{"formula": "monoclinic Sc2In3AlN6", "sg": "P2/m, monoclinic", "xc": "vdW-DF", "remark": "doubtful: it includes the strain energy of another functional's geometry", "formation energy [eV atom⁻¹]": -0.75}
{"formula": "AlVSe4", "case": "sheet, +0.75% equibiaxial in-plane strain", "xc": "GGA-PBEsol", "nearest-neighbor distance averaged over all atoms [angstrom]": 2.480, "thickness d from the bottommost to the topmost atom [angstrom]": 3.036, "shortest V–neighbor distance in the first coordination shell [angstrom]": 2.475, "largest V–ligand distance in the first coordination shell [angstrom]": 2.475}
{"formula": "tetragonal Pb2SnNbO6", "sg": "P4/mmm, tetragonal", "xc": "LAK", "density of states within about 0.2 eV of the Fermi energy [states/eV per atom]": 0.364}
{"formula": "tetragonal NaBiTe2", "sg": "P4/mmm, tetragonal", "xc": "r²SCAN", "mass per unit volume [g cm⁻³]": 6.364, "nearest-neighbor distance averaged over all atoms [angstrom]": 3.116, "cell parameter a [angstrom]": 4.516, "c [angstrom]": 6.233, "mean bond length between the Te site and its 6 nearest neighbours [angstrom]": 3.168}
{"formula": "wurtzite CdTe", "sg": "P63mc", "xc": "GW (G0W0@PBE)", "calculated lowest direct band-gap energy E_dir [eV]": 1.482, "experiment": "CdTe (wurtzite, P63mc): band gap = 1.53 eV (nanostructure, micro-photoluminescence)"}
{"formula": "trigonal Mn2Sb2Te5", "sg": "P-3m1, trigonal", "xc": "rev-vdW-DF2", "formation energy [eV atom⁻¹]": -0.05}
{"formula": "cubic BaV4Ag3O12", "sg": "Im-3, cubic", "xc": "PBE+U", "cell volume per atom [A^3/atom]": 11.3}
{"formula": "zinc-blende InP", "sg": "F-43m", "case": "+1.2% shear strain between [110] and [001]", "xc": "PBE+D3(BJ)", "remark": "without LO-TO splitting", "top zone-centre optical mode [1/cm]": 300, "experiment": "unstrained InP (zinc blende, F-43m): highest zone-centre phonon = 302 cm⁻¹ (confocal micro-Raman)"}
{"formula": "Sr2AlBiO6", "sg": "Fm-3m", "xc": "rev-vdW-DF2", "conduction-band effective mass [m0]": 0.18}
{"formula": "rhombohedral ordered Sn1.5Ge1.5As4", "sg": "R-3m, rhombohedral", "xc": "GGA-PBE", "density of states within about 0.4 eV of the Fermi energy [states/eV per atom]": 0.586}
{"formula": "trigonal Ti5NbN6", "sg": "P-3m1, trigonal", "xc": "DFT-LDA", "density of states within about 0.4 eV of the Fermi energy [states/eV per atom]": 0.400}
{"formula": "tetragonal Sr2MgWSe6", "sg": "I4/m, tetragonal", "xc": "GGA-PBE", "remark": "doubtful", "density of states within about 0.2 eV of the Fermi energy [states/eV per atom]": 0.283}